Simulation summary

crystal & space group & case & measured & theory & remark & result \\
\hline
TaNb$_{2}$N$_{3}$ & P$\bar{6}$m2, No. 187 & +2% [11$\bar{2}$0] uniaxial strain & - & DFT (PBEsol) & - & lattice constant c 8.566 Å; density 10.51 g/cm³; mean distance to the nearest neighbour 2.208 Å; shortest distance from Ta to its first shell of neighbours 2.206 Å; longest distance from Ta to its first shell of neighbours 2.226 Å; mean transverse strain -0.445 % \\
2H-molybdenum(IV) telluride & P6$_{3}$/mmc, No. 194 & -2% [11$\bar{2}$0] uniaxial strain & unstrained MoTe2 (2H, P63/mmc): a = 3.53, c = 13.96 Å; unstrained MoTe2 (hexagonal, P63/mmc): density 7.7 g/cm³ (298 K) & r²SCAN+rVV10 & - & lattice constant c 14.26 Å; density 7.627 g/cm³; mean distance to the nearest neighbour 2.714 Å; shortest distance from Mo to its first shell of neighbours 2.714 Å; longest distance from Mo to its first shell of neighbours 2.729 Å; mean transverse strain 0.422 % \\
HgSiBi$_{2}$ & P3m1, No. 156 & pressurized to 6 GPa & - & DFT (PBEsol) & doubtful & lattice constant c 7.560 Å \\
ScAlIn$_{2}$O$_{6}$ & R3, No. 146 & (10$\bar{1}$0) biaxial strain, ε = +1.2% & - & r2SCAN meta-GGA & - & lattice constant c 14.18 Å; density 5.768 g/cm³; mean distance to the nearest neighbour 1.992 Å; shortest distance from Sc to its first shell of neighbours 2.051 Å; longest distance from Sc to its first shell of neighbours 2.239 Å; strain normal to the (10-10) plane -0.917 % \\
tetragonal Be$_{12}$Ti & - & (100) biaxial strain, ε = +0.75% & unstrained Be12Ti (I4/mmm): density 2.26 g/cm³ (X-ray density); unstrained Be12Ti (ThMn12 type, I4/mmm): a = 7.36, c = 4.195 Å & DFT (PBE) & - & lattice constant c 4.197 Å; density 2.291 g/cm³; mean distance to the nearest neighbour 2.172 Å; shortest distance from Ti to its first shell of neighbours 2.563 Å; longest distance from Ti to its first shell of neighbours 2.800 Å; strain normal to the (100) plane -0.088 % \\
ErGa$_{2}$ & P6/mmm, No. 191 & (10$\bar{1}$0) biaxial strain, ε = -1% & unstrained ErGa2 (P6/mmm): a = 4.18, c = 4.016 Å (diffraction) & DFT (PBEsol) & - & lattice constant c 3.493 Å; density 8.864 g/cm³; mean distance to the nearest neighbour 2.691 Å; shortest distance from Ga to its first shell of neighbours 2.509 Å; longest distance from Ga to its first shell of neighbours 2.531 Å; strain normal to the (10-10) plane 0.520 % \\
Sn$_{3}$Se$_{2}$Te & I4/mmm, No. 139 & (100) biaxial strain, ε = +2% & - & DFT (PBEsol) & - & lattice constant c 18.55 Å; density 6.211 g/cm³; mean distance to the nearest neighbour 3.009 Å; shortest distance from Se to its first shell of neighbours 2.992 Å; longest distance from Se to its first shell of neighbours 3.079 Å; strain normal to the (100) plane -1.647 % \\
Si$_{3}$Sb$_{4}$ & P6$_{3}$/m, No. 176 & +3% [1$\bar{1}$00] uniaxial strain & - & DFT (PBEsol) & - & lattice constant c 4.305 Å; density 4.260 g/cm³; mean distance to the nearest neighbour 2.627 Å; shortest distance from Si to its first shell of neighbours 2.608 Å; longest distance from Si to its first shell of neighbours 2.677 Å; mean transverse strain -0.862 % \\